First-principles data

## Fe$_3$Co$_2$Ni (space group P2/m, No. 10), +1% isotropic strain within the (100) plane
GGA-PBE results
magnetic moment: 2.07 μB per atom

## CuMnVF$_6$ (space group P4$_2$nm, No. 102)
r²SCAN results
magnetic moment: 0.80 μB per atom

## W$_2$MoCo (space group Fm-3m, No. 225), +0.8% uniaxial strain parallel to [111]
GGA-PBEsol results
magnetic moment: 0.36 μB per atom

## Mg2FeIr5B2 (space group P4/mbm)
GGA-PBE results
magnetic moment: 0.00 μB per atom

## Mn4Ni3Pd (space group Im-3m), at 12 GPa
r²SCAN results
magnetic moment: 0.02 μB per atom

## MnZn (space group Pm-3m, No. 221)
WC results
magnetic moment: 1.40 μB per atom

## HfV$_3$N$_4$ (space group Cmmm, No. 65)
LDA results
magnetic moment: 0.00 μB per atom

## CoAl (space group R-3m), C2/m order
optB88-vdW results
magnetic moment: 0.31 μB per atom

## CrSe$_2$ (chromium diselenide) (space group P-3m1, No. 164), -3% isotropic strain within the (0001) plane
vdW-DF-cx results
magnetic moment: 0.72 μB per atom

## WReS$_2$Se$_2$ (space group P-6m2, No. 187), at p = 4 GPa
PBE+D3(BJ) results
magnetic moment: 0.08 μB per atom

## AgCrTiS$_4$ (space group P2/m, No. 10)
GGA-PBEsol results
magnetic moment: 0.41 μB per atom

## SmLaRh$_2$Pt$_2$ (space group Imm2, No. 44), +3% biaxial (001) strain at constant perpendicular cell length
r²SCAN results
remark: doubtful: the cells may be in different spin or electronic states, so their differences needn't come from the stated change
magnetic moment: 0.95 μB per atom

## VSeS (space group P-6m2, No. 187), lattice fixed to that of MoSeS
PBE+D3(BJ) results
magnetic moment: 0.28 μB per atom

## WFe (space group Cmmm, No. 65), -3.6% biaxial (001) strain at constant perpendicular cell length
GGA-PBEsol results
magnetic moment: 0.00 μB per atom

## CuCrTiS$_4$ (space group Imma, No. 74), +1% biaxial (100) strain at constant perpendicular cell length
r²SCAN results
magnetic moment: 0.43 μB per atom

## Mo$_4$AlSe$_8$ (space group F-43m, No. 216)
LDA results
magnetic moment: 0.00 μB per atom

## CuZnCr$_4$O$_8$ (space group I-4m2, No. 119), +2.4% isotropic strain within the (100) plane
GGA-PBEsol results
magnetic moment: 0.02 μB per atom

## Fe3Pt (space group P4/mmm), on the lattice of Fe3Co
GGA-PBEsol results
magnetic moment: 2.00 μB per atom
measured: unstrained Fe0.75Pt0.25 (Pm-3m): saturation moment per atom 2.15 μB

## murdochite-type Ni$_6$MnO$_8$
PBE+U results
magnetic moment: 0.20 μB per atom

## NiTlOF3 (space group P21)
PBE+U results
magnetic moment: 0.00 μB per atom

## Fe3TlTe3 (space group P63/m), +2% uniaxial strain along [0001]
GGA-PBEsol results
magnetic moment: 0.87 μB per atom

## Gd5Cd2Sb6 (space group Pbam)
PBE+U results
magnetic moment: 2.76 μB per atom

## FeAgGa2 (space group Amm2)
GGA-PBE results
magnetic moment: 0.57 μB per atom

## MgCoO$_2$ (space group P3m1, No. 156)
vdW-DF-cx results
remark: not the ground state
magnetic moment: 0.75 μB per atom

## Mg$_3$Cu$_2$O$_5$ (space group Immm, No. 71)
GGA-PBE results
magnetic moment: 0.20 μB per atom

## RuNiCu$_2$ (space group P4/mmm, No. 123)
LAK results
magnetic moment: 0.73 μB per atom

## In$_2$CoF$_4$ (space group I4/mmm, No. 139)
HSE06 results
magnetic moment: 0.43 μB per atom

## KNiP$_3$O$_9$ (space group R3, No. 146)
GGA-PBE results
magnetic moment: 0.14 μB per atom

## α′-CoFe
GGA-PBEsol results
magnetic moment: 2.21 μB per atom
measured: saturation moment per atom 2.4 μB (nearly complete atomic order)

## rutile VO2 (space group P42/mnm)
GGA-PBEsol results
magnetic moment: 0.33 μB per atom

## Tl$_2$CrMnCl$_6$ (space group P4/mmm, No. 123), -2% uniaxial strain parallel to [100]
GGA-PBE results
magnetic moment: 0.90 μB per atom

## K$_2$FeAlF$_7$ (space group Imma, No. 74)
PBE+U results
magnetic moment: 0.00 μB per atom